Computed values

- HfAu4 (space group #69): SOGGA average volume per atom 17.4 Å^3/atom
- Ba5SrTiO8 (space group #71): HSE06 average volume per atom 19.4 Å^3/atom
- CdAt2 (space group #166): r2SCAN+D3(BJ) average volume per atom 39.1 Å^3/atom
- YbAl3 (space group #221): PBEsol average volume per atom 18.2 Å^3/atom
- In3GaPAs3 (space group #8): PET-OMat-S (machine-learned potential) average volume per atom 27.3 Å^3/atom
- ZnCd2In3P3Se3 (space group #8): HSE06 average volume per atom 26.3 Å^3/atom
- RhPSe (space group #198): PBEsol average volume per atom 16.2 Å^3/atom
- CrMoC (space group #46): PBEsol average volume per atom 10.2 Å^3/atom
- MnTe4 (space group #124): rev-vdW-DF2 (remark: not the ground state) average volume per atom 28.1 Å^3/atom
- W2MoS4Te2 (space group #8): HSE06+D3 average volume per atom 20.1 Å^3/atom
- Ag4CuPd5 (space group #38): PBEsol average volume per atom 15.0 Å^3/atom
- LiUFe4P4 (space group #65): r2SCAN average volume per atom 12.9 Å^3/atom
- Cs3KRb2S6 (space group #44): PBEsol+D3(BJ) average volume per atom 35.3 Å^3/atom
- Ti5MnPt6 (space group Immm): r2SCAN average volume per atom 15.3 Å^3/atom
- Pd3PtP2Te6 (space group P-3m1): MACE-MPA-0 (machine-learned potential) average volume per atom 24.2 Å^3/atom
- TiRh2Au6 (space group #71): PET-OMat-S (machine-learned potential) average volume per atom 16.7 Å^3/atom
- HfZrTa4Mo2C6 (space group #6): r2SCAN average volume per atom 12.4 Å^3/atom
- K2MoO2S2 (space group #15): r2SCAN average volume per atom 23.4 Å^3/atom
- RuPt5 (space group Amm2): SevenNet-0 (machine-learned potential) average volume per atom 15.4 Å^3/atom
- Ag2Al2S3Te (space group #5): PBEsol average volume per atom 22.7 Å^3/atom
- Mg2Pd3As2 (space group #12): r2SCAN average volume per atom 16.9 Å^3/atom
- Sr3Al2O6 (space group #139): r2SCAN average volume per atom 12.9 Å^3/atom
- Al2In4N4SbP (space group #8): MACE-MPA-0 (machine-learned potential) average volume per atom 18.0 Å^3/atom
- In4GaP3Sb2 (space group #44): HSE06 average volume per atom 28.0 Å^3/atom
- La3SO3 (space group #148): SevenNet-0 (machine-learned potential) average volume per atom 21.4 Å^3/atom
- Ca3AlO (space group #221): r2SCAN-L average volume per atom 22.2 Å^3/atom
- La3NiAl3Ge2 (space group #189): r2SCAN average volume per atom 22.3 Å^3/atom
- tetragonal BaTiO3 (space group P4mm): r2SCAN+SOC average volume per atom 13.0 Å^3/atom; vs measured: volume = 12.86 Å³/atom (diffraction)
- V4Cr3Ru (space group Pmmm): PBEsol average volume per atom 12.2 Å^3/atom
- La4SOSe4 (space group Amm2): SevenNet-l3i5+D3(BJ) (machine-learned potential) average volume per atom 25.7 Å^3/atom
- α-quartz GeO2 (space group P3221): MACE-MPA-0 (machine-learned potential) average volume per atom 14.4 Å^3/atom; vs measured: volume = 13.54 Å³/atom (298 K, diffraction)
- SrTa2O6 (space group P-31m): PBEsol average volume per atom 14.3 Å^3/atom; vs measured: SrTa2O6 (Pnma): volume = 13.12 Å³/atom (diffraction)